Calculated properties

GaHg3Sr in I4mm, #107; HSE12; calculated energy band gap: 0.0 eV
BiRbOTe in R3m, #160; DD-RSH-CAM; calculated energy band gap: 1.8 eV
zinc blende LiF; HSE06 hybrid DFT; calculated energy band gap: 10.0 eV [measured: LiF (NaCl structure, Fm-3m): band gap 13.6 eV]
AlScZr2 in P4mm; AM05; calculated energy band gap: 0.0 eV
FeRbF6 in R-3m, #166; DFT-LDA; calculated energy band gap: 1.5 eV
InCuTe2 in R3m, #160; r2SCAN+D3(BJ); calculated energy band gap: 0.0 eV [measured: InCuTe2 (chalcopyrite, I-42d): band gap 0.96 eV (300 K)]
WTa2N3 in P-62c, #190, constrained to the Ta2NbN3 lattice; HSE03+SOC; calculated energy band gap: 0.0 eV
Zn4SSeTe2 in R3m; B3LYP+SOC; calculated energy band gap: 1.3 eV
wurtzite AlAs in P63mc, -3.6% uniaxial strain along [0001], other dimensions held; DD-PBE0; calculated energy band gap: 2.0 eV [measured: unstrained AlAs (F-43m): band gap 2.17 eV (indirect, approximate)]
SnO2 in Pbca; HSE06 hybrid DFT; calculated energy band gap: 3.1 eV [measured: SnO2 (rutile, P42/mnm): band gap 3.59 eV]
AuNb2C in R-3m, #166, (10-10) in-plane biaxial strain of +0.5%; AM05; calculated energy band gap: 0.0 eV
ordered Y2Hf0.5Zr0.5N3 in C2/m, #12, (001) in-plane biaxial strain of -1.2%; HSEsol+SOC; calculated energy band gap: 0.0 eV
K4H3F in I4/mmm, #139, external pressure of 3 GPa; DFT (PBEsol); calculated energy band gap: 3.5 eV
RuLaSi3 in I4mm, #107; vdW-DF2; calculated energy band gap: 0.0 eV [measured: band gap 0 eV (a metal, no gap)]
PbMo3 in Pm-3n, #223, constrained to the Mo3Sn lattice; DFT (PBEsol); calculated energy band gap: 0.0 eV
ordered ZnS0.5Se0.5 in R3m, #160; optPBE-vdW; calculated energy band gap: 1.3 eV
BiTeS in P1, #1; HSE06 hybrid DFT; calculated energy band gap: 0.7 eV
CuGaO2 in C2/m, #12; HSE06 hybrid DFT; calculated energy band gap: 2.4 eV [measured: CuGaO2 (phase not stated): optical gap 3.6 eV (direct absorption edge, at F and L points)]
VAlO4 in F-43m, #216, external pressure of 1.5 GPa; SCAN+rVV10; calculated energy band gap: 3.8 eV
PtZrY in P4/nmm, #129; HSE06 hybrid DFT; calculated energy band gap: 0.0 eV
Zn3Be3Te4Se2 in P1, #1; HSE06 hybrid DFT; calculated energy band gap: 2.7 eV
CoKSe2 in R3m, #160; HISS+SOC; calculated energy band gap: 1.6 eV
AlCu7 in Fm-3m, #225, constrained to the Rh7Al lattice; r2SCAN meta-GGA; calculated energy band gap: 0.0 eV
Zn3Mg3S5Se in P3m1, #156; HSE06 hybrid DFT; calculated energy band gap: 3.0 eV